r2SCAN meta-GGA gives Ca2MnO3 (Immm) (+2.4% strain applied along the [010] axis) a m_e* of 1.02 m0. optB86b-vdW gives Cu2CdGeTe4 (P1) (remark: doubtful: it includes the strain energy of another functional's geometry) an energy per atom referenced to the I-42m atomic arrangement of 45.84 meV per atom. DFT-LDA predicts that CS2 (P42/mnm) (at 3 GPa) has a volume per atom of 19.0 Å^3/atom. AM05 gives BaPdO3 (P6_3mc) (keeping the CaPdO3 lattice) a m_e* of 1.09 m0. rVV10 predicts that PuPd (Pnma) has a volume per atom of 23.9 Å^3/atom. As measured, PuPd (Pnma) has a volume of 23.62 Å³/atom (diffraction). DFT-LDA predicts that PtCo3Ni (R3m) (+1.5% uniaxial strain along [010]) has a N(E) within ~0.2 eV of E_F of 1.207 states/eV per atom, a spin polarization around the Fermi energy of -70.02 % and a maximum site-projected spin moment of 1.697 Bohr magnetons. HSE06 hybrid DFT predicts that SrCaCo4C4 (I422) has a N(E) within ~0.2 eV of E_F of 0.292 states/eV per atom. PET-OMAD-S (machine-learned potential) gives cotunnite (lead(II) chloride) (Pnma) (sheared by +0.75% between the [010] and [100] axes) an energy difference ΔE with respect to the unstrained lattice of 0.093 meV per atom and a σ_shear of 0.155 GPa. r2SCAN meta-GGA predicts that Sc2CoAs (Amm2) (under biaxial strain of +2.4% in the (010) plane, other dimensions fixed) has an average distance from each atom to its closest neighbor of 2.648 angstrom, a min. As–1NN distance of 2.536 angstrom and a distance from arsenic to the furthest atom in its first coordination sphere of 2.916 angstrom. r2SCAN meta-GGA predicts that Hg2TeS (P1) (+1.2% uniaxial strain along [100]) has a calculated bandgap energy of 0.91 eV. EAM (force field) gives TiNi5 (F-43m) (remark: without LO-TO splitting) a highest optical phonon frequency at Γ of 442 cm⁻¹. r2SCAN meta-GGA gives La2Rh3Ag (R-3m) a N(E) within ~0.2 eV of E_F of 0.585 states/eV per atom, a modulus of rigidity (Hill average) of 30.19 GPa, a Hill-averaged Young's modulus of 83.84 GPa, an elastic constant C11 of 177.3 GPa, an elastic constant C12 of 91.97 GPa and an elastic constant C13 of 101.5 GPa. r2SCAN meta-GGA gives Al7As3Sb4 (R3) a m_e* of 0.34 m0. r2SCAN meta-GGA gives SrYAgSe3 (Cmcm) a volume per atom of 25.8 Å^3/atom. r2SCAN+SOC gives WMo3S6Se2 (Imm2) a calculated direct band gap of 1.049 eV. DFT-LDA gives HfMnIrGe (F-43m) (keeping the TiMnIrGe lattice) a calculated direct band gap of 0.431 eV.